Simulation summary

crystal & symmetry & case & functional & ionization energy [eV] & experiment \\
\hline
Lu2Si2O7 & C2/m & (110) surface, 10.6 Å film & AM05 & 6.48 & - \\
BAs & P63/mmc & sheet, 1 layer & DFT-HSE06 & 5.20 & - \\
rutile GeO$_2$(100) slab & - & 20.1 Å thick film & DFT (LDA) & 8.47 & - \\
ordered Ge$_{0.5}$Sn$_{0.5}$O$_2$(010) slab & Cmmm & 6.6 Å thick film & vdW-DF & 7.71 & - \\
rock-salt CsCl(110) slab & - & 4.9 Å thick film & DFT-HSE06 & 6.61 & CsCl (Pm-3m): ionisation energy 7.71 eV (photoelectric threshold) \\
cubic ZnS(110) slab & - & 5.7 Å thick film & DFT-PBEsol & 5.98 & ionisation energy 7.5 eV ((110) face, photoemission) \\
beta-H$_2$NiO$_2$ & - & 2D form, 1 monolayer & PW91 & 2.42 & - \\
B2NP & P3m1 & (11-20) surface, 7.2 Å film & revPBE & 4.73 & - \\